optB88-vdW gives α-rhombohedral B ((11-20) plane strained biaxially by +0.8%) a computed bandgap energy of 1.5 eV. Measurements on unstrained B (phase not stated) find a band gap of 1.55 eV (298 K).
TM gives hexagonal Ba3Mg3In2Ga [P-62m] ((11-20) plane strained biaxially by +1%) a density of states within about 0.2 eV of the Fermi energy of 0.948 states/eV per atom.
SevenNet-l3i5 (machine-learned potential) gives tetragonal Fe5Pt3 [P4/mmm] a volume of 14 Å3/atom.
SevenNet-l3i5 (machine-learned potential) gives monoclinic CoVO4 [P2/c] a lowest ω_opt(Γ) (< 0 if imaginary) of 76.48 cm^-1.
AM05 gives rhombohedral CsIF6 [R-3m] (remark: doubtful) a CBM effective mass of 2.83 m0.
r2SCAN predicts that wolframite InTaO4 [P2/c] (-2% biaxial strain in the (010) plane) has a strong-absorption onset (α = 10 μm⁻¹) of 4.826 eV, a reflectance at 589 nm of 13.78 %, an index of refraction at 589 nm of 2.181, an Im(ñ) at 589 nm of 0.000, an index of refraction at 193 nm of 2.300 and an Im(ñ) at 193 nm of 1.386.
HSE06 gives a free-standing 2D crystal of Ge2Bi2Se5 (both in-plane lattice constants changed by +1%) (remark: doubtful: the cell may not be fully relaxed) a CBM effective mass of 0.13 m0.
PET-OMat-S (machine-learned potential) predicts that monoclinic Ta2HfVC3 [Cm] has a volume of 12 Å3/atom.
MACE-MPA-0 (machine-learned potential) gives CuBa2Fe2N3 [C2/c] a volume of 17 Å3/atom.
PBEsol gives trigonal Ca2CoZnO2S2 [P3m1] a largest local magnetic moment (spin contribution) of 2.123 Bohr magnetons.
M06-SX predicts that La3GeN2 [I4/mmm] has a density of states within about 0.2 eV of the Fermi energy of 0.319 states/eV per atom.
GW (G0W0 from PBE) gives perovskite KZnF3 a computed smallest direct gap of 9.079 eV.
MS2 predicts that cubic IrPd3 [Pm-3m] (remark: doubtful) has a density of states within about 0.2 eV of the Fermi energy of 1.229 states/eV per atom and an average Fermi velocity of 3.436 10⁵ m/s.
HSE06 gives monoclinic SnZrVTe6 [Cm] a magnetic moment of 0.2 μB/atom.
rVV10 gives monoclinic C24H16S2 [P2_1] (under 1 GPa pressure) a volume of 9 Å3/atom. As measured, C24H16S2 (P21) at ambient pressure has a volume of 10.48 Å³/atom (293 K, diffraction).
HSE06 predicts that hexagonal SrTa4O11 [P6_322] (under 8 GPa pressure) has a volume of 13 Å3/atom. Measurements on SrTa4O11 (P6322) at ambient pressure find a volume of 13.05 Å³/atom (295 K, diffraction).
HISS gives trigonal CuAuAgSn2 [P3m1] a volume of 20 Å3/atom.
rSCAN gives trigonal NaCu4S4 [P-3m1] a density of states within about 0.2 eV of the Fermi energy of 0.252 states/eV per atom.
HSE06 gives Cd3Hg2Zn3S8 [P3m1] (-1.5% uniaxial strain along [0001], other dimensions held) a computed bandgap energy of 1.7 eV.
r2SCAN gives monoclinic SrSb4 [P2_1/c] a formation energy from the elements of -0.4 eV/atom.
SOGGA predicts that rhombohedral Ca2LaTaO6 [R-3] has a volume of 14 Å3/atom.
r2SCAN gives monoclinic ordered W0.25Mo0.75N [C2/m] (+2% [001] uniaxial strain) a volume of 10 Å3/atom.
r2SCAN gives orthorhombic YWN3 [Pmc2_1] a computed bandgap energy of 1.9 eV.
v2-sregTM gives TiMo2Se6 [P3m1] (+1.8% shear strain between [1-100] and [11-20]) (remark: doubtful: the average over energy may be far from the value at the Fermi level itself, and can even change the other way) a density of states within about 0.2 eV of the Fermi energy of 0.164 states/eV per atom.
r2SCAN+rVV10 gives Ni6Au2SnPb11 [Pm] a volume of 22 Å3/atom.
LDA gives trigonal Pb3Au2Zn2P4 [P-3m1] a density of states within about 0.4 eV of the Fermi energy of 0.210 states/eV per atom.
TASK predicts that Sr2ZrO2Se2 [I4/mmm] has a CBM effective mass of 0.80 m0.
G0W0+BSE gives triclinic C3H5NTe2 [P-1] (under 1 GPa pressure) an Eb (lowest direct exciton) of 0.907 eV, a spectral position of the lowest-energy bright exciton of 3.217 eV and a real part of the complex refractive index at 589 nm with excitonic effects of 2.238.
PBEsol predicts that tetragonal Ir3Co [I4/mmm] (-2% [001] uniaxial strain) has a mean ε_trans of 0.670 %.
PBEsol+DMFT gives monoclinic FeTe3 [P2_1/m] (at the lattice parameters of TiTe3) a maximum long-time d-shell magnetic moment in the paramagnetic phase of 0.797 Bohr magnetons, a largest unscreened (instantaneous) d-shell local moment of 1.874 Bohr magnetons and a m*/m_band of 1.688.
r2SCAN predicts that monoclinic Cs2RbTl3I6 [C2/m] (-3.6% biaxial (001) strain at constant perpendicular cell length) has a computed bandgap energy of 3.5 eV.
r2SCAN gives monoclinic WTa2Al8 [C2/m] (-1% [001] uniaxial strain) a volume of 15 Å3/atom.